At the r2SCAN meta-GGA level, rock-salt CaO (Fm-3m) (+4.5% shear strain between [110] and [001]) (remark: without LO-TO splitting) shows a highest optical phonon frequency at Γ of 293 cm^-1. As measured, unstrained CaO (Fm-3m) has a highest zone-centre phonon of 295 cm⁻¹ (infrared dielectric response).
According to PBEsol+D3, MgCdTe2 (P-4m2) (+2.4% biaxial strain in the (001) plane, other dimensions held) has a computed energy band gap of 1.41 eV.
At the PET-MAD-S 1.6+D3(BJ) (machine-learned potential) level, tetragonal LiCd2InSe4 (I-42m) shows an incompressibility of 42 GPa.
At the HSE06 hybrid DFT level, LaZrZn6 (P-6m2) shows a computed energy band gap of 0.00 eV.
At the optB86b-vdW level, orthorhombic Cl (Cmce) (P = 2 GPa) (remark: without LO-TO splitting) shows a highest optical phonon frequency at Γ of 450 cm^-1. In the lab, Cl (Cmce) at ambient pressure shows a highest zone-centre phonon of 539 cm⁻¹ (Raman spectroscopy).
At the HSE06+D3(BJ) level, monoclinic Zr3S3SeTe2 (Cm) ((001) in-plane biaxial strain of +3%) shows a computed lowest direct band-gap energy E_dir of 1.089 eV.
At the PET-OMat-S (machine-learned potential) level, orthorhombic Y2Zn2NiPtGe4 (C222) shows a volume of 17.7 Å³/atom.
At the MS-B86bl level, MoSi2-type Ti2Pd (I4/mmm) (-3% biaxial strain in the (100) plane) shows a volume of 15.5 Å³/atom. Experiment gives unstrained Ti2Pd (I4/mmm) a volume of 16.00 Å³/atom (diffraction).